First-principles data

With MS-B86bl, we obtain for CsPCl6 (F-43m) an atomic volume of 41.0 Å³ per atom.
With rVV10, we obtain for C3H6N10Se3 (P1) (P = 2 GPa) an atomic volume of 11.0 Å³ per atom.
Calculations on CdScBi (P4/nmm) with MACE-MPA-0 (machine-learned potential) yield an atomic volume of 26.3 Å³ per atom.
Calculations on Ba4CuAgSb2O8 (I4/mmm) with MACE-MPA-0 (machine-learned potential) yield an atomic volume of 19.7 Å³ per atom.
With PET-OMat-S (machine-learned potential), we obtain for Co4Ag3In3Sn2 (R3m) (remark: not the ground state) an atomic volume of 19.2 Å³ per atom.
With TM, we obtain for SrNbS3 (Pm-3m) an atomic volume of 22.3 Å³ per atom.
Measurements on V2O5 (Pmmn) find a volume of 12.80 Å³/atom (292 K, diffraction). Calculations on V2O5 (vanadium(V) oxide) (Pbam) with r2SCAN yield an atomic volume of 13.6 Å³ per atom.
With PET-MAD-S 1.6 (machine-learned potential), we obtain for SrAg2Pb2 (P4/nmm) an atomic volume of 27.7 Å³ per atom.
With PBEsol, we obtain for KVHFI2 (Pmmm) an atomic volume of 23.9 Å³ per atom.
Calculations on HgZn4S3Se2 (Imm2) with PBEsol yield an atomic volume of 21.6 Å³ per atom.
Calculations on Pb2TiO3F2 (P4/nmm) with HSE06 yield an atomic volume of 14.5 Å³ per atom.
Calculations on Mn2CoAuSb2 (P-4m2) with mBEEF yield an atomic volume of 18.6 Å³ per atom.